DFT results

formula  symmetry  system  method  volume [Å^3/atom]  lab value
tetragonal Sc2HfInC  P4/mmm  -  HSE06 hybrid DFT  18.4  -
cubic BeZnB  F-43m  -  r²SCAN+SOC  10.0  -
orthorhombic BiPO4 (bismuth orthophosphate)  Cmcm  P = 6 GPa  PET-OMAD-S (machine-learned potential)  12.6  BiPO4 (P21/m) at ambient pressure: volume 13.44 Å³/atom (diffraction)
RbLiMgS2  I-4m2  -  DFT (PBEsol)  22.7  -
orthorhombic ZrCu2Si2  Fmmm  -  r2SCAN meta-GGA  14.2  -
BaAg4As2  R-3m  -  OFR2  21.5  -
orthorhombic Ni2MoWGe4Si4  C222  -  vdW-DF3-opt2  14.1  -
tetragonal Sc2AuIn  P4/mmm  P = 1 GPa  HSE06 hybrid DFT  20.8  -
low cristobalite (silicon(IV) oxide)  -  +2% uniaxial strain parallel to [001]  HSE06 hybrid DFT  15.5  unstrained SiO2 (P41212): volume 14.27 Å³/atom (296 K, diffraction)
NbP2  C2/m  +2.4% uniaxial strain along [010]  optB88-vdW  16.6  -
SrAuCuGe2  I-4m2  +1.5% biaxial strain in the (001) plane  MS-B86bl  20.4  -
RbKS6  C2/m  -  DFT-LDA  24.8  -